Computed values

delta-WN in P-6m2; PET-MAD-S 1.6 (machine-learned potential); elastic stiffness coefficient c44: 91.45 GPa
Al5GaP6 in P31m; GFN1-xTB (tight binding); elastic stiffness coefficient c44: 29.73 GPa; Poisson's ratio ν_H in the Hill approximation: 0.266; hardness (Vickers, empirical estimate): 5.615 GPa; polycrystalline P-wave velocity: 6.822 km s⁻¹; transverse sound velocity v_t of the polycrystalline aggregate: 3.855 km s⁻¹; elastic Debye temperature θ_D: 458.4 K
TaZrCN in P3m1; PET-OMat-S (machine-learned potential); elastic stiffness coefficient c44: 64.89 GPa
α-NaAsF6; DFT-LDA (remark: doubtful: the cell is unstable against strain in DFT); elastic stiffness coefficient c44: 20.13 GPa; Poisson's ratio ν_H in the Hill approximation: 0.346; polycrystalline P-wave velocity: 3.888 km s⁻¹; transverse sound velocity v_t of the polycrystalline aggregate: 1.888 km s⁻¹; elastic Debye temperature θ_D: 283.0 K
L12 Fe3Pt in Pm-3m; GGA-PBEsol; elastic stiffness coefficient c44: 106.5 GPa; largest local magnetic moment (spin contribution): 2.545 Bohr magnetons; Poisson's ratio ν_H in the Hill approximation: 0.343; polycrystalline P-wave velocity: 4.664 km s⁻¹; transverse sound velocity v_t of the polycrystalline aggregate: 2.282 km s⁻¹; elastic Debye temperature θ_D: 330.4 K [experimental value: ordered moment = 2.7 μB (for Fe)]
NiCoAl2 in R3m; EAM (force field) (remark: doubtful: it relaxed to a cell whose proportions differ from the given one's by over 8%); elastic stiffness coefficient c44: 37.08 GPa; Poisson's ratio ν_H in the Hill approximation: 0.295; polycrystalline P-wave velocity: 4.929 km s⁻¹; transverse sound velocity v_t of the polycrystalline aggregate: 2.657 km s⁻¹; elastic Debye temperature θ_D: 369.5 K
VReIr6 in P-6m2; PET-OMat-S (machine-learned potential); elastic stiffness coefficient c44: 170.5 GPa
AuGaSeTe in R3m; SevenNet-0 (machine-learned potential); elastic stiffness coefficient c44: 5.44 GPa; Poisson's ratio ν_H in the Hill approximation: 0.408; polycrystalline P-wave velocity: 2.862 km s⁻¹; transverse sound velocity v_t of the polycrystalline aggregate: 1.130 km s⁻¹; elastic Debye temperature θ_D: 124.5 K